Computed values

compound & symmetry & case & lab value & functional & remark & result \\
\hline
CdWN$_2$ & P6$_3$/mmc & - & - & r2SCAN meta-GGA & - & ρ$_{calc}$ 11.89 g cm⁻³; mean nearest-neighbour distance 2.198 Å; cell parameter a 2.963 Å; lattice parameter c 11.91 Å; mean bond length between the Cd site and its 6 nearest neighbours 2.428 Å \\
GdTlSe$_2$ & R$\bar{3}$m & - & - & PBEsol+SOC & - & net magnetic moment μ 1.74 μB/atom \\
Cu$_2$MnSiS$_3$Se & Cm & at the lattice parameters of Cu$_2$CdSiS$_3$Se & - & r2SCAN meta-GGA & - & mean nearest-neighbour distance 2.258 Å; mean bond length between the Mn site and its 4 nearest neighbours 2.502 Å \\
MgYRh$_2$Ga$_2$ & P$\bar{3}$m1 & - & - & MACE-MPA-0 (machine-learned potential) & - & single-crystal elastic constant C44 41.01 GPa; Poisson's ratio (Hill) 0.307; polycrystalline longitudinal elastic wave velocity v$_l$ 4.491 km s⁻¹; transverse sound velocity v$_t$ of the polycrystalline aggregate 2.372 km s⁻¹; elastic-constant Debye temperature T$_D$ 300.8 K \\
V$_2$Ni$_{12}$Si$_7$ & P$\bar{3}$ & at the lattice parameters of Hf$_2$Ni$_{12}$Si$_7$ & - & HSEsol & - & net magnetic moment μ 0.29 μB/atom \\
MgNiGaO$_4$ & Imma & biaxially strained by -0.5% in the (100) plane & - & r2SCAN meta-GGA & - & net magnetic moment μ 0.14 μB/atom \\
Ti$_3$InN & Pm$\bar{3}$m & - & - & DFT-LDA & doubtful: it includes the strain energy of another functional's geometry & formation enthalpy -1.10 eV/atom \\
Ag$_2$ZnSiO$_4$ & Pc & biaxially strained by +1% in the (010) plane & Ag2ZnSiO4 (Pc): a = 5.42 Å (powder X-ray diffraction, on the paper's own axes) & r2SCAN meta-GGA & - & cell parameter a 5.528 Å; b lattice parameter 5.371 Å; lattice parameter c 8.870 Å; ρ$_{calc}$ 5.935 g cm⁻³; mean nearest-neighbour distance 1.855 Å; shortest Ag–neighbor distance in the first coordination shell 2.329 Å \\